First-principles data

CsCl-type RuAl (ε_biax = +0.75% in the (110) plane) was studied in DFT-HSE06, where its volume per atom equals 13.2 A^3/atom. In the lab, unstrained RuAl (Pm-3m) shows a volume of 13.39 Å³/atom (diffraction). In2AlSb3 (space group P3m1, no. 156) was studied in SG4, where its volume per atom equals 32.6 A^3/atom. FePt (space group Pmma, no. 51) was studied in DFT-HSE06, where its volume per atom equals 14.4 A^3/atom. Experimentally, FePt (P4/mmm) has a volume of 13.70 Å³/atom (diffraction). ordered Mg0.125Zn0.875O (space group P3m1, no. 156) (ε_biax = -1.5% in the (0001) plane) was studied in DFT-r2SCAN, where its volume per atom equals 11.6 A^3/atom. Within DFT-PBEsol, CsPbCl3 (space group I4/mcm) is found to have a volume per atom of 34.4 A^3/atom. Experimentally, CsPbCl3 (Pm-3m) has a volume of 35.22 Å³/atom (diffraction). Within DFT-PBEsol, Y2Pt3PdGa2 (space group P3m1, no. 156) is found to have a volume per atom of 18.2 A^3/atom. BeOsGe (space group I4mm, no. 107) was studied in MACE-MPA-0 (machine-learned potential), where its volume per atom equals 12.2 A^3/atom. O3-NaCoO2 (space group R-3m, no. 166) was studied in DFT-PBEsol, where its volume per atom equals 9.3 A^3/atom.